Simulation summary

indium gallium arsenide (In₃Ga₂As₅) (space group R3m), under biaxial strain of -1.5% in the (0001) plane
functional: DFT-PBEsol
remark: without LO-TO splitting
highest-frequency Γ mode without LO–TO splitting: 259 cm^-1
measured: unstrained In0.6Ga0.4As (alloy, F-43m): highest zone-centre phonon = 255 cm⁻¹ (far-infrared reflectivity)